- rhombohedral Ca₂Zn₃SSe₄ in No. 160: DFT-HSE06 computed minimum vertical band gap 2.467 eV
- rhombohedral AlTe (aluminum monotelluride) in No. 166: HSE06+D3(BJ) computed minimum vertical band gap 2.357 eV
- tetragonal Sr₂CuInO₃S in No. 129: DFT-HSE06 computed minimum vertical band gap 1.998 eV; vs observed: band gap 2.29 eV (powder, diffuse reflectance)
- hexagonal GaBNAs in No. 187, +1% biaxial strain in the (0001) plane, other dimensions held: GW (G0W0 from r²SCAN) computed minimum vertical band gap 0.618 eV